ZrWS2Te2 [P3m1], at 2 GPa
functional: LDA
cell volume per atom: 21.4 A^3/atom

1T-NbTe₂ [P3̄m1, #164], +1.5% uniaxial strain parallel to [112̄0]
functional: rVV10
lowest optical phonon frequency at Γ (imaginary shown as negative): 103.2 cm⁻¹

alpha-PbO [P4/nmm, #129], +0.8% uniaxial strain parallel to [100]
functional: LDA
calculated minimum direct band gap: 2.128 eV
measured: unstrained PbO (P4/nmm): smallest direct gap 2.84 eV (300 K, optical absorption)

Zn₅S₂Se₃ [Imm2, #44], -2.4% uniaxial strain parallel to [010]
functional: MACE-MPA-0 (machine-learned potential)
strain energy: 3.259 meV/atom
longitudinal stress in uniaxial tension (+) or compression (−): -1.967 GPa